According to DFT-PBEsol, LiSc2TaO6 [R3] has a lowest optical phonon at the zone centre (negative if imaginary) of 158.8 cm⁻¹, a mean electronic relative permittivity of 4.518, a long-wavelength refractive index (mean over directions) of 2.125 and a birefringence (extraordinary less ordinary index) of -0.067. Experimentally, SiO2 (amorphous) at ambient pressure has an electronic permittivity of 2.25. Experimentally, SiO2 (cristobalite) at ambient pressure has a refractive index of 1.487 (at 589 nm). Experimentally, SiO2 (quartz, P3121) at ambient pressure has a size of the birefringence of 0.009 (approximate value). At the DFT-PBEsol level, pyrite-type SiO2 [Pa-3] (at 6 GPa) shows a lowest optical phonon at the zone centre (negative if imaginary) of 325.0 cm⁻¹, a mean electronic relative permittivity of 4.018, a long-wavelength refractive index (mean over directions) of 2.004 and a birefringence (extraordinary less ordinary index) of 0.000. At the DFT-HSE06 level, Zr2RuIn [P4/mmm] shows a lowest optical phonon at the zone centre (negative if imaginary) of 64.88 cm⁻¹. At the DFT-PBEsol level, GdSnAl3 [I4mm] (on the lattice of GdGaAl3) shows a lowest optical phonon at the zone centre (negative if imaginary) of 77.79 cm⁻¹. According to DFT-HSE06, Ti2ZnGa [P4/mmm] has a lowest optical phonon at the zone centre (negative if imaginary) of 162.6 cm⁻¹. According to DFT-HSE06, SrPt5 [P6/mmm] (-2.4% biaxial strain in the (10-10) plane) has a lowest optical phonon at the zone centre (negative if imaginary) of 69.36 cm⁻¹. Measurements on GaSe (P-6m2) find a thermal conductivity of 16.2 W/(m K) (single crystal, in the basal plane, 300 K, read from curves of Guseinov & Rasulov 1966) and a thermal conductivity of 2 W/(m K) (single crystal, along c, 300 K, read from curves of Guseinov & Rasulov 1966). At the rev-vdW-DF2 level, gamma-GaSe shows a lowest optical phonon at the zone centre (negative if imaginary) of 54.16 cm⁻¹, a mean lattice thermal conductivity at 300 K of 14.25 W/(m K), a lattice thermal conductivity across the c axis at 300 K of 20.50 W/(m K), a lattice thermal conductivity along the c axis at 300 K of 1.745 W/(m K) and a mean lattice thermal conductivity at 300 K with a single isotope of each element of 14.86 W/(m K). According to GFN1-xTB (tight binding), B4N2PAs [P3m1] (+2.25% shear strain between [11-20] and [0001]) has a lowest optical phonon at the zone centre (negative if imaginary) of 126.0 cm⁻¹. At the SevenNet-l3i5 (machine-learned potential) level, cubic BaSi2 (+1% uniaxial strain along [001]) shows a lowest optical phonon at the zone centre (negative if imaginary) of 51.44 cm⁻¹. According to DFT-r2SCAN, CoCuTi2 [Imm2] (on the lattice of CoCuAl2) has a lowest optical phonon at the zone centre (negative if imaginary) of 170.4 cm⁻¹. According to DFT-r2SCAN, shirokshinite (KNaMg2Si4O10F2) (-1.5% uniaxial strain along [100]) has a lowest optical phonon at the zone centre (negative if imaginary) of 81.01 cm⁻¹, a mean electronic relative permittivity of 2.369 and a long-wavelength refractive index (mean over directions) of 1.539. According to DFT-r2SCAN, RhCu2 [P-3m1] has a lowest optical phonon at the zone centre (negative if imaginary) of 98.73 cm⁻¹, a resistivity from phonons at 300 K (in the basal plane) of 10.83 μΩ cm, a resistivity from phonons at 300 K (along c) of 8.297 μΩ cm, an electron-phonon coupling constant λ of 0.308 and an electrons' mean free path at 300 K of 8.751 nm. At the N12 level, BaS2 [Immm] shows a lowest optical phonon at the zone centre (negative if imaginary) of 97.76 cm⁻¹. At the DFT-PBEsol level, HfTiO4 [P2/c] shows a lowest optical phonon at the zone centre (negative if imaginary) of 105.8 cm⁻¹, a mean lattice thermal conductivity at 300 K of 6.668 W/(m K) and a mean lattice thermal conductivity at 300 K with a single isotope of each element of 6.682 W/(m K). At the MACE-MPA-0 (machine-learned potential) level, TaCr2Mn [F-43m] shows a lowest optical phonon at the zone centre (negative if imaginary) of 205.2 cm⁻¹. At the DFT-PBEsol level, AgCu2Al2 [Cm] shows a lowest optical phonon at the zone centre (negative if imaginary) of 122.8 cm⁻¹, an electron-phonon coupling constant λ of 0.316 and an electrons' mean free path at 300 K of 18.40 nm. According to DFT-r2SCAN, ScPdCoIn [F-43m] has a lowest optical phonon at the zone centre (negative if imaginary) of 139.3 cm⁻¹. According to DFT-r2SCAN, RbScIn2I6 [R3] has a lowest optical phonon at the zone centre (negative if imaginary) of 25.28 cm⁻¹, a mean electronic relative permittivity of 4.453 and a long-wavelength refractive index (mean over directions) of 2.110. According to DFT-PBEsol, Ta3AlC2 [P63/mmc] (at 4 GPa) has a lowest optical phonon at the zone centre (negative if imaginary) of 51.39 cm⁻¹. According to DFT-HSE06, Sc2Ru3Pt [R-3m] has a lowest optical phonon at the zone centre (negative if imaginary) of 82.09 cm⁻¹. According to MACE-MPA-0 (machine-learned potential), YRh [P63/mmc] has a lowest optical phonon at the zone centre (negative if imaginary) of 105.7 cm⁻¹. At the DFT-PBEsol level, LiAuH2 [R-3m] (-3% uniaxial strain along [11-20]) shows a lowest optical phonon at the zone centre (negative if imaginary) of 234.9 cm⁻¹. According to PET-OMat-S (machine-learned potential), Hf2ZnN [R-3m] (-2.4% biaxial strain in the (0001) plane) has a lowest optical phonon at the zone centre (negative if imaginary) of 107.9 cm⁻¹. At the PET-OMAD-S (machine-learned potential) level, InB4P4Sb [Imm2] shows a lowest optical phonon at the zone centre (negative if imaginary) of 63.03 cm⁻¹. At the DFT-r2SCAN level, MgCuF4 [P21/c] (on the lattice of MgAgF4) shows a lowest optical phonon at the zone centre (negative if imaginary) of 93.97 cm⁻¹. According to DFT-r2SCAN, RbCO3 [R-3c] (-3.6% biaxial strain in the (11-20) plane, other dimensions held) has a lowest optical phonon at the zone centre (negative if imaginary) of -46.87 cm⁻¹. According to LDA+U, Li3VO4 [I-42m] has a lowest optical phonon at the zone centre (negative if imaginary) of 245.4 cm⁻¹, a mean electronic relative permittivity of 3.339, a long-wavelength refractive index (mean over directions) of 1.827 and a birefringence (extraordinary less ordinary index) of -0.003. According to DFT (LDA), Rb2RuO2Cl4 [I4/mmm] has a lowest optical phonon at the zone centre (negative if imaginary) of -110.4 cm⁻¹. According to AM05, NaLi2BrI2 [I4/mmm] (at 1 GPa) has a lowest optical phonon at the zone centre (negative if imaginary) of 44.86 cm⁻¹, a mean electronic relative permittivity of 3.774, a long-wavelength refractive index (mean over directions) of 1.943 and a birefringence (extraordinary less ordinary index) of -0.025. According to PET-OMAD-S (machine-learned potential), HfGaS [P4/nmm] has a lowest optical phonon at the zone centre (negative if imaginary) of 85.64 cm⁻¹. According to PET-OMat-S (machine-learned potential), HgSnAs2 [I-42d] has a lowest optical phonon at the zone centre (negative if imaginary) of 11.58 cm⁻¹. At the DFT-PBEsol level, CaZr2Ir2 [I4/mmm] (+3% biaxial strain in the (001) plane, other dimensions held) shows a lowest optical phonon at the zone centre (negative if imaginary) of 93.27 cm⁻¹.